## Dy2O3 (space group Ia-3)
r²SCAN results
cell volume per atom: 14.9 A^3/atom
experiment: volume 15.01 Å³/atom (diffraction)

## Sc$_{3}$Bi$_{2}$Te (space group C2/m, no. 12)
r²SCAN+rVV10 results
cell volume per atom: 26.3 A^3/atom

## MgNi2-type NbZn$_{2}$
r²SCAN results
cell volume per atom: 14.7 A^3/atom
experiment: volume 15.02 Å³/atom (diffraction)

## TiPo (space group P6$_{3}$/mmc, no. 194), non-spin-polarized
r²SCAN results
cell volume per atom: 23.6 A^3/atom
experiment: TiPo (P63/mmc): volume 22.66 Å³/atom (diffraction)

## BaCd2Sb2 (space group P-3m1)
r²SCAN+rVV10 results
cell volume per atom: 32.1 A^3/atom

## InGeTe (space group R-3m, no. 166)
r²SCAN results
cell volume per atom: 32.3 A^3/atom

## Sr$_{16}$Cu$_{7}$MnO$_{28}$ (space group P1, no. 1)
r²SCAN+U results
cell volume per atom: 13.9 A^3/atom

## SrAg$_{5}$ (space group P6/mmm, no. 191)
r²SCAN results
cell volume per atom: 21.6 A^3/atom
experiment: volume 21.47 Å³/atom (diffraction)